formula, space group, case, functional, remark, result, experimental value
Ga2CoFe4, R-3m, "(0001) surface plane, film thickness 5.8 Å", LDA, -, total magnetic moment per atom 1.55 Bohr magnetons per atom, -
Cu2BaSe2, P-3m1, -, HSE06, -, calculated VBM–CBM gap 1.67 eV, Cu2BaSe2 (Pnma): band gap 1.63 eV (diffuse reflectance)
Al2ZnCu3, Imma, "(001) surface plane, film thickness 18.8 Å", vdW-DF2, doubtful, work function 4.84 eV, -
AlLuSi, Cmcm, "neutral Al vacancy, 36-atom supercell", r2SCAN+SOC, -, electronic density of states near the Fermi level (within about 0.4 eV) 0.310 states/eV per atom, -
Mg3V2O8, R-3m, -, HSE06, -, calculated widest band gap in the vicinity of the Fermi level 5.133 eV; calculated HOMO-LUMO gap 5.133 eV, "Mg3V2O8 (Cmce): optical gap 3.85 eV (fundamental absorption boundary, optical absorption)"
CrTi4C2N3, R3m, "substitutional S on the N site (site 1 of 3), sublattice concentration 1/12", r2SCAN, -, electronic density of states near the Fermi level (within about 0.4 eV) 0.289 states/eV per atom; spin polarization near EF -12.67 %; largest local magnetic moment (spin contribution) 2.492 Bohr magnetons, -
GaRh3, Pmmn, "(100) surface plane, film thickness 6.6 Å", HSE06, -, calculated VBM–CBM gap 0.00 eV, -
ZrS2, -, "substitutional N on the S site in a sheet, sublattice concentration 1/24", HSE06, -, calculated widest band gap in the vicinity of the Fermi level 1.987 eV; calculated HOMO-LUMO gap 0.000 eV, -
NbScO4, Cmcm, -, HSE06, -, calculated VBM–CBM gap 5.13 eV, "NbScO4 (monoclinic wolframite-type, P2/c): band gap 4.8 eV (powder, UV-vis diffuse reflectance)"
BaPd2Ag4, I4/mmm, "(100) surface, 3.5 Å film", SevenNet-l3i5 (machine-learned potential), -, γ_surf 0.89 J/m^2, -
Cu2AsSe2S, Cmc21, "(010) surface plane, film thickness 3.7 Å", r2SCAN, -, work function 5.54 eV, -
ordered In0.25Al0.75P, Cm, "(010) surface plane, film thickness 9.8 Å", HISS, -, IP 6.37 eV, -
YbH2O2Cl, P21/m, "(010) surface, 7.0 Å film", r2SCAN+D3(BJ), 4f levels left out, "calculated direct gap Eg,dir 5.216 eV", -
Zn5Cd3Hg2Se2Te8, Pm, -, HSE06, -, calculated VBM–CBM gap 0.94 eV, -
LaOAt, -, "substitutional S on the O site in a sheet, sublattice concentration 1/8", r2SCAN, -, electron affinity 2.84 eV, -
ω-WB2, -, -, vdW-DF3-opt1, -, electronic density of states near the Fermi level (within about 0.4 eV) 0.271 states/eV per atom, -
Nb2Te3, P21/m, "(010) surface plane, film thickness 3.6 Å", PBEsol, -, work function 4.61 eV, -
Al4Ni5Zr, P4/mmm, -, PBEsol, -, electronic density of states near the Fermi level (within about 0.4 eV) 0.568 states/eV per atom, -
HgZn3Se4, P3m1, -, LDA, doubtful: it includes the strain energy of another functional's geometry, E_f -0.51 eV/atom, -
Bi4AuPd2, R-3m, -, PBEsol, -, bulk modulus B 90 GPa, -
AuIrSr2C, P4/mmm, "substitutional B on the C site, sublattice concentration 1/6", OFR2, -, electronic density of states near the Fermi level (within about 0.4 eV) 0.384 states/eV per atom, -
Sc2S2Te, Immm, "(010) surface plane, film thickness 7.6 Å", LDA, doubtful: it includes the strain energy of another functional's geometry, γ_surf 0.56 J/m^2, -
Pd3Zr, I4/mmm, "neutral Pd on the Zr site, supercell size: 32 atoms, chemical potential limit: Zr-rich", MACE-MPA-0 (machine-learned potential), -, formation enthalpy 3.58 eV, -
ordered Rb0.5K2.5As, P3m1, -, GW (G₀W₀@r2SCAN), -, calculated VBM–CBM gap 0.69 eV, -